Computed values

| Crystal | Symmetry | Method | Mean atomic volume [Å³ per atom] | experiment |
|---|---|---|---|---|
| TaN | I41md | rSCAN | 10.8 | TaN (P6/mmm): volume 11.31 Å³/atom (diffraction) |
| GaAlNAs | R3m | MACE-MPA-0 (machine-learned potential) | 16.8 | - |
| H2 O6 P2 Zr1 | P-3m1, trigonal | PET-OMat-S+D3(BJ) (machine-learned potential) | 12.6 | volume 12.89 Å³/atom (diffraction) |
| NaBiSeTe | R3m | SevenNet-0 (machine-learned potential) | 30.6 | - |
| Ga1 In1 N4 Sc2 | Pmm2, orthorhombic | GGA-PBEsol | 11.2 | - |
| MgY2Sb2 | P4/mbm | GGA-PBE | 27.3 | - |
| Al1 Ga3 Sb4 | P-43m, cubic | revPBE | 31.3 | - |
| In4 S3 Se1 | R3m, rhombohedral | PBE+D3(BJ) | 27.0 | - |